DFT results

compound & space group & case & method & remark & result & lab value \\
\hline
NaYO2 & I41/amd & - & RPBE & - & frequency of the lowest Γ-point optical mode (negative values denote imaginary frequencies) -80.03 cm^-1 & - \\
GeSe & - & two-dimensional crystal, uniaxially strained in-plane by +1.6%, normal to a shortest lattice vector, remaining dimensions unchanged & HSE06@PBE & doubtful & ionization potential (IP) 6.49 eV & - \\
PbSi5N8 & Pm & - & RPBE & - & calculated minimum direct band gap 1.683 eV & - \\
CdTe & - & - & GW (G0W0 from PBEsol) & - & calculated band gap E_g 1.38 eV & band gap = 1.56 eV (0 K) \\
Ba4PdO6 & R-3c & (10-10) biaxial strain, ε = +0.8% & PBE & - & cell volume per atom 17.9 Å3/atom & - \\
Cd3SeTe2 & Immm & - & PET-OMat-S (machine-learned potential) & - & cell volume per atom 27.2 Å3/atom & - \\
CoNi3Al4 & R-3m & (0001) biaxial strain, ε = +1.5% & PBEsol & - & density of states within about 0.2 eV of the Fermi energy 0.507 states/eV per atom; E_strain 6.064 meV/atom; mean in-plane normal stress in the tension-positive convention 5.584 GPa & - \\
Rb2CuBiCl6 & P4/mmm & - & PET-MAD-S 1.6 (machine-learned potential) & - & cell volume per atom 29.3 Å3/atom & - \\
InTaN2O & C2/m & at 12 GPa & PBEsol & - & maximum first-shell bond length around tantalum 2.061 angstrom; dilatation ΔV/V -5.145 % & - \\
2H-SiC & P63mc & - & SevenNet-l3i5 (machine-learned potential) & - & bulk elastic modulus 216 GPa & SiC (β, F-43m): bulk modulus = 220 GPa \\
Nb3AsP2 & C2 & - & r2SCAN+rVV10 & - & cell volume per atom 16.4 Å3/atom & - \\
RuAs & P63/mmc & - & AM05 & doubtful: it includes the strain energy of another functional's geometry & relative energy E_rel (reference: Pnma structure) 159.5 meV/atom & - \\
ordered Mg0.25Cd0.25Zn0.5O & Pm & - & PBE & - & min. Zn–1NN distance 1.967 angstrom; maximum first-shell bond length around zinc 2.041 angstrom & - \\
Cd2B2O5 & P-1 & (010) biaxial strain, ε = +1% & PBE & - & m_e* 0.43 m0 & - \\
ZrN & P63/mmc & - & PW91 & - & density of states within about 0.2 eV of the Fermi energy 0.278 states/eV per atom & - \\
hexagonal close-packed Mg & - & - & LDA (VWN) & - & density of states within about 0.2 eV of the Fermi energy 0.384 states/eV per atom; avg. Fermi velocity v_F 10.06 10⁵ m/s & - \\
Cu4AlVO8 & P2/m & - & RPBE & - & density of states within about 0.4 eV of the Fermi energy 0.527 states/eV per atom; largest local magnetic moment (spin contribution) 0.001 μB & - \\
Sr2HfRuO6 & C2/m & - & LAK & - & magnetization M 0.20 Bohr magnetons per atom & - \\
PtFe & R-3m & +1.5% [0001]/[1-100] shear strain & SevenNet-l3i5 (machine-learned potential) & - & E_strain 0.628 meV/atom; shearing stress 0.920 GPa & - \\
CdTiNSb & P3m1 & - & PBE & - & heat of formation -0.05 eV/atom & - \\
ordered CdS0.5Te0.5 & P3m1 & (0001) biaxial strain, ε = +0.75% & Stillinger-Weber (force field) & - & E_strain 0.951 meV/atom; mean in-plane normal stress in the tension-positive convention 0.699 GPa & - \\
Ga6PAs5 & P3m1 & (10-10) biaxial strain, ε = -2.4% & PET-OMAD-S+D3(BJ) (machine-learned potential) & - & E_strain 11.63 meV/atom; mean in-plane normal stress in the tension-positive convention -3.709 GPa & - \\
LiNiP2O7 & C2 & -0.8% biaxial strain in the (100) plane & PBEsol & - & magnetization M 0.09 Bohr magnetons per atom & - \\
ordered NaTa0.5Nb0.5O3 & Amm2 & - & PBE & - & a-axis length 7.904 angstrom; b lattice parameter 5.637 angstrom; lattice parameter c 5.687 angstrom; mass density 5.450 g cm⁻³; mean nearest-neighbour distance 2.039 angstrom; min. Ta–1NN distance 1.932 angstrom & - \\
WSiC2 & P3m1 & - & PBE & - & density of states within about 0.4 eV of the Fermi energy 0.335 states/eV per atom & - \\
ZrSnH4 & R-3m & - & MACE-MPA-0 (machine-learned potential) & - & bulk elastic modulus 96 GPa & - \\
Ag2PbO2 & C2/c & - & PBE & - & cell volume per atom 18.7 Å3/atom & volume = 17.34 Å³/atom (diffraction) \\
Pt & - & - & r2SCAN & - & density of states within about 0.2 eV of the Fermi energy 1.753 states/eV per atom; avg. Fermi velocity v_F 4.270 10⁵ m/s; Hill-averaged shear modulus G_H 53.19 GPa; VRH-averaged elastic modulus E 149.8 GPa; elastic stiffness constant C11 331.7 GPa; elastic stiffness constant C12 243.3 GPa & shear modulus = 61 GPa (polycrystal, 291 K, pure, cast), Young's modulus = 173 GPa (fcc, 293 K), C11 = 346.7 GPa (single crystal, 300 K), C12 = 250.7 GPa (single crystal, 300 K) \\
Pb2AlNbO6 & P4/mmm & - & PBEsol & - & cell volume per atom 12.1 Å3/atom & - \\
Ru2IrNi & P2/m & - & LAK & - & cell volume per atom 13.6 Å3/atom & - \\
Cs2Pt & P63/mmc & - & WC & - & calculated minimum direct band gap 1.668 eV & - \\
ordered PtPdGe0.5Si1.5 & Pm & - & PBE & - & density of states within about 0.2 eV of the Fermi energy 0.263 states/eV per atom & - \\